Simulation summary

ordered Pb₄CdS₂.₅Te₂.₅ (space group Cm, monoclinic) was studied in DFT-r2SCAN, where its calculated E_g (direct) equals 1.183 eV.
When Pb2ScNbO6 (alloy, Pm-3m) is measured, the band gap is 3.2 eV (optical absorption edge). lead scandium niobium oxide (Pb₂ScNbO₆) (space group P4/mmm, tetragonal) was studied in GW (G0W0@PBE), where its calculated E_g (direct) equals 2.625 eV.
As measured, FeSi (P213) has a smallest direct gap of 0.08 eV (single crystal, 4.2 K, infrared reflectivity and THz spectroscopy). ε-FeSi (space group P213) was studied in DFT-PBEsol (remark: doubtful: the gap is so narrow that the bands may be crossed or inverted), where its calculated E_g (direct) equals 0.152 eV.
Within DFT-PBEsol, YAl2N3 (space group P-3m1) is found to have a calculated E_g (direct) of 1.333 eV.
Within DFT-HSE06, GaAlAs2 (space group P3m1) is found to have a calculated E_g (direct) of 1.578 eV.
Within LAK, hafnium platinum selenide (HfPtSe₄) (space group P2/m, monoclinic) is found to have a calculated E_g (direct) of 0.868 eV.
Within HSE03, ordered CdS₀.₂₅Se₀.₅Te₀.₂₅ (space group Cm, monoclinic) is found to have a calculated E_g (direct) of 1.134 eV.
magnesium cadmium zinc oxide (Mg₃CdZn₂O₆) (space group Cm, monoclinic) (+1% isotropic strain within the (001) plane) was studied in PBE0@PBE, where its calculated E_g (direct) equals 3.632 eV.
Within HSE06@PBE, Mg3Zn3Al4N8 (space group C2) (+3% uniaxial strain along [010]) is found to have a calculated E_g (direct) of 3.296 eV.
As measured, unstrained PbF2 (Fm-3m) has a band gap of 5.84 eV (298 K, reflectance). lead fluoride (PbF₂) (space group Fm3̄m, cubic) (-1.2% isotropic strain within the (001) plane) was studied in DFT-PBE, where its calculated E_g (direct) equals 4.459 eV.
As measured, Sb2WO6 (P-1) has a band gap of 2.38 eV (nanostructure, UV-vis absorption edge of a suspension). Sb2WO6 (space group Aea2) (-2% biaxial strain in the (001) plane) was studied in DFT (LDA) (remark: doubtful: the k-points may have missed a band edge, or a crossing of bands), where its calculated E_g (direct) equals 1.233 eV.
As measured, unstrained ZnS (zincblende, F-43m) has a band gap of 3.68 eV (300 K). zinc-blende ZnS (-1% isotropic strain within the (111) plane) was studied in DFT-r2SCAN, where its calculated E_g (direct) equals 2.747 eV.